{"compound": "Hf8Zr4AlGa3", "space_group": "Fmm2", "method": "DFT-r2SCAN", "DOS within ~0.4 eV of EF [states/eV per atom]": 0.868}
{"compound": "orthorhombic CdAs (cadmium arsenide)", "space_group": "Pbca", "system": "(0 1 0) facet, t_film = 11.7 Å", "method": "DFT-PBEsol", "average nearest-neighbor distance [angstrom]": 2.547, "slab thickness d between the centres of the outermost atoms [angstrom]": 9.474, "smallest interatomic separation [angstrom]": 2.453}
{"compound": "monoclinic SnPb₃TeSe₃", "space_group": "Cm", "method": "DFT-PBE", "unit-cell parameter a [angstrom]": 9.020, "b [angstrom]": 8.907, "lattice parameter c [angstrom]": 6.269}
{"compound": "monoclinic Ag₂GeS₃", "space_group": "Cm", "system": "neutral Va_S (next to 1 Ge), 36-atom supercell", "measured": "Ag2GeS3 (Cmc21): optical gap 2.04 eV (extrapolated as for an indirect gap, at an unstated temperature, by diffuse reflectance, on a polycrystalline sample)", "method": "HSE06@PBE", "calculated width of the largest electronic gap close to EF [eV]": 2.003, "calculated E_gap (HOMO-LUMO) [eV]": 2.003}
{"compound": "orthorhombic Ge₂Si", "space_group": "Imma", "system": "Al_Ge (next to 4 Ge), 1 out of 20", "method": "DFT-PBEsol", "remark": "doubtful", "substitution energy [eV]": 0.56}
{"compound": "rhombohedral ordered Ga₀.₅Al₁.₅O₃", "space_group": "R3", "system": "neutral Va_Al (site 1 of 3), 40-atom supercell", "method": "DFT-PBEsol", "net magnetic moment of the simulation cell (spin only) [μ_B]": 3, "maximum site-projected spin moment [μ_B]": 0.345}
{"compound": "tetragonal CrTaO₄ (chromium tantalate)", "space_group": "I4₁md", "system": "(1 1 0) facet, t_film = 7.0 Å", "method": "DFT-PBEsol", "average nearest-neighbor distance [angstrom]": 1.904, "slab thickness d between the centres of the outermost atoms [angstrom]": 6.586, "smallest interatomic separation [angstrom]": 1.859}
{"compound": "monoclinic W₃MoS₄TeSe₃", "space_group": "Pm", "method": "MACE-MPA-0+D3(BJ) (machine-learned potential)", "bulk modulus K [GPa]": 60}
{"compound": "trigonal ordered W₀.₅Mo₀.₅Al₅", "space_group": "P312", "system": "Zn_Al (site 1 of 5), 10% Zn substitution", "method": "DFT-r2SCAN", "remark": "doubtful", "DOS within ~0.4 eV of EF [states/eV per atom]": 0.294}
{"compound": "hexagonal Ba₂H₃NO₆", "space_group": "P6̄2m", "system": "neutral Va_Ba, 24-atom supercell", "method": "DFT-PBEsol", "net magnetic moment of the simulation cell (spin only) [μ_B]": 2, "maximum site-projected spin moment [μ_B]": 0.229}
{"compound": "cubic gallium arsenide", "measured": "formation enthalpy -17 kcal/mol (298 K)", "method": "revTPSS", "remark": "doubtful: it includes the strain energy of another functional's geometry", "formation energy per atom [eV atom⁻¹]": -0.31}
{"compound": "monoclinic ordered Sc₀.₆Al₀.₄N", "space_group": "C2/m", "method": "DFT-PBEsol", "average distance from Al to its 6 nearest neighbors [angstrom]": 2.111}
{"compound": "CrMnAlSb", "space_group": "P21", "method": "optB88-vdW", "DOS within ~0.2 eV of EF [states/eV per atom]": 0.793, "spin polarization near the Fermi level [%]": 8.01, "maximum site-projected spin moment [μ_B]": 2.078}
{"compound": "tetragonal NdOI", "space_group": "P4/nmm", "system": "ultrathin sheet, 1-layer", "method": "PBE+D3", "total magnetic moment per atom [μB per atom]": 1.00}
{"compound": "orthorhombic ordered Ga₀.₈Al₀.₂P", "space_group": "Imm2", "method": "SevenNet-0 (machine-learned potential)", "atomic volume [Å^3/atom]": 20.9}
{"compound": "diamond cubic silicon", "space_group": "Fd3̄m", "system": "neutral Hᵢ, 32-atom supercell", "measured": "undoped Si (Fd-3m): band gap 1.17 eV (0 K)", "method": "AM05", "calculated width of the largest electronic gap close to EF [eV]": 0.283, "calculated E_gap (HOMO-LUMO) [eV]": 0.000}
{"compound": "tetragonal ordered Si₀.₅Ge₀.₅C(1 1 0) surface", "space_group": "P4/mmm", "system": "t_film = 8.5 Å", "method": "DFT-PBEsol", "remark": "doubtful: it includes the strain energy of another functional's geometry", "γ_surf [J/m²]": 1.05}
{"compound": "orthorhombic GaAlSbAs", "space_group": "I2₁2₁2₁", "method": "optB88-vdW", "calculated bandgap [eV]": 0.47}
{"compound": "rhombohedral RuCuAl₄ intermetallic", "space_group": "R3̄m", "system": "Zn_Al (10-fold site), 25% Zn substitution", "method": "DFT (LDA)", "unit-cell parameter a [angstrom]": 4.020, "lattice parameter c [angstrom]": 20.29, "mean distance between the dopant and its 10 nearest neighbours [angstrom]": 2.707, "ΔV_atom/V_atom [%]": -0.480}
{"compound": "ZrSSe", "space_group": "P-3m1", "system": "sheet, 1 layer", "method": "r2SCAN+rVV10", "remark": "doubtful", "ionisation energy [eV]": 6.79}
{"compound": "rhombohedral NiO (nickel(II) oxide)", "space_group": "R3̄m", "system": "neutral Oᵢ, 28-atom supercell", "method": "DFT-PBEsol", "net magnetic moment of the simulation cell (spin only) [μ_B]": 0.001, "maximum site-projected spin moment [μ_B]": 1.219}
{"compound": "SnO₂ (tin dioxide)", "system": "slab cut parallel to the (001) plane, approximately 8 Å thick", "method": "DFT-PBEsol", "ionisation energy [eV]": 7.29}
{"compound": "LiFeAs", "space_group": "P4/nmm", "system": "(100) surface, 7.6 Å film", "method": "DFT-PBE", "γ_surf [J/m²]": 1.11}
{"compound": "monoclinic LiAsSe₂", "space_group": "C2/m", "system": "neutral Va_Se (6-fold site), 32-atom supercell", "measured": "undoped LiAsSe2 (Cc): band gap 1.11 eV (powder)", "method": "HSE06+D3(BJ)-ATM", "calculated width of the largest electronic gap close to EF [eV]": 0.698, "calculated E_gap (HOMO-LUMO) [eV]": 0.698}
{"compound": "cubic MoCoSi (molybdenum cobalt silicide)", "space_group": "F4̄3m", "system": "(1 1 0) facet, t_film = 3.9 Å", "method": "DFT-PBEsol", "electron work function [eV]": 4.67}
{"compound": "monoclinic InSe", "space_group": "C2/m", "system": "sheet, 4 layers", "method": "PBE+D3(BJ)", "average nearest-neighbor distance [angstrom]": 2.688, "thickness between the outermost atoms [angstrom]": 16.50, "mean spacing of neighbouring layers [angstrom]": 4.421}
{"compound": "trigonal HfSnSSe₃", "space_group": "P3m1", "system": "Sb_Se (site 1 of 3), 1 out of 12", "method": "DFT-PBE", "remark": "doubtful: the moment doesn't fit the electron count, so bands are partly filled on this k-mesh", "net magnetic moment of the simulation cell (spin only) [μ_B]": 0.622, "maximum site-projected spin moment [μ_B]": 0.254}
{"compound": "CoAl3", "space_group": "P4/mmm", "system": "(110) surface, 5.8 Å film", "method": "DFT-PBE", "γ_surf [J/m²]": 1.62}
{"compound": "TaTi2C2Si", "space_group": "P-6m2", "system": "W substituting for Ti (6-fold site), 25% W", "method": "LAK", "DOS within ~0.4 eV of EF [states/eV per atom]": 0.377}
{"compound": "trigonal Ti₃AlN₄ (titanium aluminum nitride)", "space_group": "P3m1", "system": "(112̄0) facet, t_film = 4.8 Å", "method": "DFT-r2SCAN", "electron work function [eV]": 3.22}
{"compound": "3C-silicon carbide(1 1 0) surface", "space_group": "F4̄3m", "system": "film thickness: 9.3 Å, termination: H", "method": "HSE06@PBE", "CBM depth below vacuum [eV]": 2.71}
{"compound": "hexagonal InP (indium phosphide)", "space_group": "P6₃/mmc", "system": "(101̄0) facet, t_film = 13.4 Å", "measured": "bulk InP (sphalerite, F-43m): band gap 1.35 eV (at Γ)", "method": "DFT (LDA)", "calculated bandgap [eV]": 0.00}